{"formula": "FeCd2Ag", "sg": "P4/mmm", "xc": "GGA-PBEsol", "volume [Å3/atom]": 17}
{"formula": "NbHf3N4", "sg": "I4/mmm", "xc": "r2SCAN+SOC", "remark": "doubtful: it includes the strain energy of another functional's geometry", "formation energy [eV/atom]": -1.7}
{"formula": "W2GaC", "sg": "P63/mmc", "xc": "rSCAN", "remark": "doubtful: it includes the strain energy of another functional's geometry", "formation energy [eV/atom]": 0.0}
{"formula": "Ra2AsPH2", "sg": "Pm", "xc": "HSE", "remark": "doubtful: it includes the strain energy of another functional's geometry", "mixing energy relative to RaAsH and RaPH in the R3m structure [meV per atom]": 2.664}
{"formula": "Zn2CdCaS4", "sg": "Amm2", "case": "under uniaxial strain of +1.5% in the [100] direction", "xc": "GGA-PBEsol", "remark": "without LO-TO splitting", "highest-frequency Γ mode without LO–TO splitting [cm-1]": 318}
{"formula": "Mg2STe", "sg": "R3m", "case": "+3% biaxial strain in the (0001) plane", "xc": "HSE12", "theoretical direct gap E_g,dir [eV]": 2.705}
{"formula": "TiP-type ZrAs", "sg": "P63/mmc", "xc": "optPBE-vdW", "volume [Å3/atom]": 21, "experiment": "volume = 20.16 Å³/atom (diffraction)"}
{"formula": "SrAu4ZnIn", "sg": "I-4m2", "xc": "GGA-PBEsol", "D(E) averaged from about 0.2 eV below to about 0.2 eV above E_F [states/eV per atom]": 0.374}
{"formula": "Ni2Pt3Co3", "sg": "Fmmm", "xc": "GGA-PBEsol", "remark": "doubtful: the cell and its end members may not have kept one structure", "mixing energy relative to Co3Ni and Pt3Ni in the Pm-3m structure [meV per atom]": -21.54}
{"formula": "8H-SiC", "case": "under uniaxial strain of -1.5% in the [0001] direction", "xc": "r²SCAN", "theoretical direct gap E_g,dir [eV]": 3.288, "experiment": "unstrained SiC (3C, F-43m): smallest direct gap = 5.8 eV (X5v-X1c critical point transition, assigned with band calculation, reflectivity)"}
{"formula": "L21 SnPd2Hf", "case": "(001) plane strained biaxially by +1.6%", "xc": "HSE", "theoretical E_gap [eV]": 0.0}
{"formula": "stannite HgCu2SiTe4", "sg": "I-42m", "case": "(110) plane strained biaxially by +3%, remaining dimensions unchanged", "xc": "r²SCAN", "remark": "without LO-TO splitting", "highest-frequency Γ mode without LO–TO splitting [cm-1]": 324}
{"formula": "MgSeO4", "sg": "Pmn21", "xc": "GGA-PBEsol", "CBM effective mass [mₑ]": 0.48}
{"formula": "NiO2", "sg": "P63mc", "case": "(0001) plane strained biaxially by +0.75%", "xc": "r2SCAN+D3(BJ)", "remark": "without LO-TO splitting", "highest-frequency Γ mode without LO–TO splitting [cm-1]": 685}
{"formula": "GaCdAsS", "sg": "R3m", "case": "(0001) plane strained biaxially by +1%", "xc": "r²SCAN", "lattice strain perpendicular to the (0001) planes [%]": -0.578}
{"formula": "ReB2", "sg": "R-3m", "xc": "r²SCAN", "cell parameter a [Å]": 2.965, "lattice constant c [Å]": 20.98, "mass density [g/cm^3]": 12.96, "nearest-neighbor distance averaged over all atoms [Å]": 1.913, "shortest Re nearest-neighbour distance [Å]": 2.166, "d_max from Re to its first coordination shell [Å]": 2.475, "experiment": "ReB2 (P63/mmc): density = 12.7 g/cm³"}
{"formula": "Ir3Mn3Mo3Si2Ge", "sg": "Imm2", "xc": "AM05", "remark": "doubtful", "total magnetic moment per atom [μ_B/atom]": 0.5}
{"formula": "GaIn4P4As", "sg": "Imm2", "xc": "AK13", "CBM effective mass [mₑ]": 0.13}
{"formula": "chalcopyrite CuGaTe2", "sg": "I-42d", "case": "-1.5% uniaxial strain along [110]", "xc": "HSE", "theoretical E_gap [eV]": 1.3, "experiment": "unstrained CuGaTe2 (chalcopyrite, I-42d): band gap = 1.18 eV"}
{"formula": "GaZnTiCa", "sg": "F-43m", "xc": "r²SCAN", "mass density [g/cm^3]": 4.763, "nearest-neighbor distance averaged over all atoms [Å]": 2.934, "cell parameter a [Å]": 6.775, "average of the 8 shortest interatomic distances from the Ti site [Å]": 2.934}
{"formula": "GaZrSc2", "sg": "Pmmm", "xc": "HSE", "theoretical E_gap [eV]": 0.0}
{"formula": "Al4Fe5Si", "sg": "P4/mmm", "xc": "r2SCAN+SOC", "D(E) averaged from about 0.2 eV below to about 0.2 eV above E_F [states/eV per atom]": 0.726, "highest spin moment of any atom [μ_B]": 0.978, "largest single-atom μ_orb (magnitude) [μ_B]": 0.046}
{"formula": "CuNiRhZr", "sg": "Pmmm", "xc": "LDA", "volume [Å3/atom]": 13}
{"formula": "ordered Ta0.5Nb0.5Mo", "sg": "F-43m", "xc": "rSCAN", "formation energy [eV/atom]": -0.1}
{"formula": "CaSc2Pt3", "sg": "P4/mmm", "xc": "OFR2", "remark": "doubtful: it includes the strain energy of another functional's geometry", "formation energy [eV/atom]": -1.1}
{"formula": "PtCo3Si8", "sg": "Pm-3m", "xc": "r²SCAN", "D(E) averaged from about 0.4 eV below to about 0.4 eV above E_F [states/eV per atom]": 0.289, "highest Γ-point phonon frequency of the simulation cell [cm-1]": 459.5}
{"formula": "CsPN2", "sg": "Fd-3m", "xc": "LDA", "remark": "without LO-TO splitting", "highest-frequency Γ mode without LO–TO splitting [cm-1]": 1197}
{"formula": "ordered InTe0.5Se0.5", "sg": "Cm", "xc": "r2SCAN+D3(BJ)", "highest Γ-point phonon frequency of the simulation cell [cm-1]": 215.8, "mixing energy relative to InSe and InTe in the R3m structure [meV per atom]": 8.580}
{"formula": "VTiS2Te2", "sg": "P-6m2", "xc": "LDA", "total magnetic moment per atom [μ_B/atom]": 0.1}
{"formula": "CuTiZr2", "sg": "P4/mmm", "case": "(100) plane strained biaxially by +3%", "xc": "TASK", "D(E) averaged from about 0.2 eV below to about 0.2 eV above E_F [states/eV per atom]": 0.693, "average electron speed at the Fermi level [10⁵ m/s]": 2.942}
{"formula": "Sr3As2", "sg": "P-3m1", "xc": "PET-OMAD-S (machine-learned potential)", "formation energy [eV/atom]": -1.1, "experiment": "Sr3As2 (phase not stated): formation enthalpy = -147.3 kcal/mol (298 K)"}
{"formula": "CuLi2PS4", "sg": "I-4", "xc": "PET-OMAD-S+D3(BJ) (machine-learned potential)", "formation energy [eV/atom]": -0.8}